Calculated properties

formula, symmetry, functional, bulk modulus [GPa], experiment
monoclinic strontium calcium cadmium selenide (SrCa2Cd3Se6), "C2, #5", PET-OMat-S+D3(BJ) (machine-learned potential), 56, -
NiPdGaAl, F-43m, DFT-PBEsol, 171, -
cubic yttrium magnesium platinum antimonide (Y3MgPt4Sb4), "P-43m, #215", PET-OMAD-S (machine-learned potential), 103, -
orthorhombic Hg3S2Te2Zn, "Amm2, #38", Stillinger-Weber (force field), 60, -
tetragonal AlGa2P2Sb, "I-4m2, #119", DFT-PBEsol, 72, -
Ba2ScAgO4, P4/mmm, MACE-MPA-0 (machine-learned potential), 81, -
monoclinic Ag-Rh-Cu compound AgRhCu3, "P2/m, #10", PET-OMat-S (machine-learned potential), 142, -
LaY3O, P4/mmm, BEEF-vdW, 58, -
orthorhombic Ba-Sr-Ca compound Ba2SrCa, "Pmmm, #47", PET-MAD-S 1.6 (machine-learned potential), 12, -
tetragonal GeIn2O, "I-42d, #122", DFT-PBEsol, 68, -
Mg6SSe2Te3, Pm, DFT-PBEsol, 42, -
tetragonal As2CuGa3Te2, "P-4m2, #115", PET-OMat-S (machine-learned potential), 53, -
TiCoS2, P-31m, PET-OMat-S (machine-learned potential), 102, -
monoclinic hafnium titanium oxide (HfTiO4), "P21/m, #11", DFT-PBEsol, 163, "HfTiO4 (columbite-type (alpha-PbO2), disordered cations, Pbcn): bulk modulus 147 GPa (ceramic, 300 K, high-pressure x-ray diffraction)"
tetragonal Cs-Mg-Bi compound CsMg4Bi3, "P4/mmm, #123", MACE-MPA-0 (machine-learned potential), 21, -
ScAuZnAl, F-43m, PET-OMAD-S (machine-learned potential), 104, -